With r2SCAN, quasi-harmonic to first order, we obtain for Ba₃GaN₃ (P6₃/m) an αc (300 K, r²SCAN) of 16.0 ppm/°C.
With r2SCAN, quasi-harmonic to first order, we obtain for chalcopyrite MgSiAs2 (I-42d) an αc (300 K, r²SCAN) of -2.8 ppm/°C.
With r2SCAN, quasi-harmonic to first order, we obtain for orthorhombic calcium zirconium trioxide (Pnma) an αc (300 K, r²SCAN) of 10.5 ppm/°C. As measured, it has a linear thermal expansion coefficient of 15.1 10⁻⁶/K (along c, 298 to 1675 K, high-temperature X-ray diffraction).
With r2SCAN+rVV10, quasi-harmonic to first order, we obtain for molybdenum(IV) sulfide (MoS₂) (P6₃/mmc) (remark: relaxed again to a volume 9% larger than its try's) an αc (300 K, r²SCAN) of 9.8 ppm/°C. Measurements on MoS2 (P63/mmc) find a linear thermal expansion coefficient of 8.65 10⁻⁶/K (hexagonal, along c, 300 to 1000 K).